[r2SCAN] SnPt₂S₃Se₃, Va_S× center (site 3 of 3) in a sheet, 27-atom supercell: thickness t measured between outermost atomic centres = 2.999 Å, mean outward relaxation of the nearest neighbours around the defect = 0.073 Å, maximum host-atom displacement = 0.320 Å
[rev-vdW-DF2] nickel titanium chloride (NiTiCl₆) (R3), 2D sheet, 2-layer: magnetization M = 0.25 μB per atom
[PBEsol] Li₂SiO₃ (Cmc2₁), (1 1 0) facet, 4.7-Å-thick slab: ionization energy = 5.66 eV
[PBEsol] Au6CdZrSe4S2 (P1): crystallographic density D_x = 8.927 g/cm³, mean nearest-neighbour (NN) spacing = 2.459 Å, unit-cell parameter a = 7.574 Å, b lattice parameter = 7.694 Å, c = 7.774 Å, avg. distance from Se to its 3 NNs = 2.551 Å
[PBE] CoAu (P4/mmm): D(E) averaged from about 0.4 eV below to about 0.4 eV above E_F = 1.293 states/eV per atom, spin polarisation near the Fermi level = -77.66 %, isotropic shear modulus μ (Hill approximation) = 52.98 GPa, E_Hill = 143.0 GPa, largest local magnetic moment (spin contribution) = 1.807 μB, ΔH_mix from the Fm3̄m end members Au and Co = 256.0 meV per atom
[LDA] AgAlSSe (Cc): theoretical maximum gap around the Fermi energy = 1.386 eV, theoretical highest occupied to lowest unoccupied eigenvalue gap = 1.386 eV
[MACE-MPA-0 (machine-learned potential)] rock-salt EuO: polycrystalline longitudinal elastic wave velocity v_l = 4.612 km/s, v_t (polycrystal) = 2.700 km/s, Debye temperature derived from elastic moduli = 350.7 K; vs experimental value: Debye temperature = 350 K (single crystal, from elastic constants, from ultrasonic elastic constants at 78 K)
[vdW-DF-cx] Cs₂Y₂Hg₂Se₅S (Amm2): atomic volume = 29.7 Å3/atom
[PBEsol] Bi₂O₂Se (I4/mmm), P_Se center, 1-in-5 replacement: unit-cell parameter a = 3.857 Å, c = 12.21 Å, mean dopant–neighbour distance over the 20 closest atoms = 3.509 Å, per-atom volume change ΔV/V_0 = -0.377 %
[SCAN] Co₆Ni₂Si₃Ge (Pm): D(E) averaged from about 0.4 eV below to about 0.4 eV above E_F = 0.499 states/eV per atom, spin polarisation near the Fermi level = -19.63 %, largest local magnetic moment (spin contribution) = 1.206 μB
[r2SCAN] r-BN (R3m), sheet, 2 layers: theoretical energy band gap = 5.05 eV; vs experimental value: BN (R3m): optical gap = 6.15 eV (film, 1 layer, 4 K, deep-UV reflectance contrast)
[PBE] hafnium niobium sulfide (HfNbS₄) (P3̄m1), Ta_Nb center, 1-in-4 replacement: D(E) averaged from about 0.4 eV below to about 0.4 eV above E_F = 0.334 states/eV per atom